Calculated properties

At the PBE level, Au_Pd in monoclinic Pt5PdSi3 in C2 (1 out of 4) shows a substitution energy of 1.25 eV.
At the PW91 level, the rock-salt columbium carbide(001) surface (11.2 Å thin film) shows an electronic density of states near the Fermi level (within about 0.2 eV) of 0.375 states/eV per atom.
At the PBE level, Au_Cu (5-fold site) in tetragonal SrCu2Sb2 in P4/nmm (12.5% Au doping) shows a cell parameter a of 4.587 Å, a length of lattice vector c of 11.10 Å, an avg. dopant–NN distance (5 neighbors) of 2.864 Å and an atomic volume change ΔΩ/Ω0 of 2.171 %.
At the PBEsol level, the zinc-blende ZnS(110) surface (3.8 Å thin film) shows an E_vac − E_CBM of 3.25 eV. Experiment gives the (110) surface of ZnS (F-43m) an electron affinity of 3.8 eV ((110) face, photoemission ionisation energy minus band gap).
At the r2SCAN level, the (11-20) surface of Si2CGe in P3m1 (6.8 Å film) shows an ionisation energy of 4.62 eV.
According to MACE-MPA-0 (machine-learned potential), Hg_In in InN (indium mononitride) (1 out of 18) has a substitution energy of 2.49 eV.
According to PBE, neutral V_F (2-fold site) in orthorhombic MgF2 (magnesium difluoride) in Imma (supercell size: 24 atoms) has a net spin magnetic moment per cell of 1 μ_B and a largest local magnetic moment (spin contribution) of 0.057 μ_B.
According to PBEsol, neutral V_Al (next to 4 As) in trigonal Al3As2Sb in P3m1 (supercell size: 24 atoms) has a calculated maximum bandgap in the neighbourhood of the Fermi energy of 0.784 eV and a calculated highest occupied to lowest unoccupied eigenvalue gap of 0.000 eV.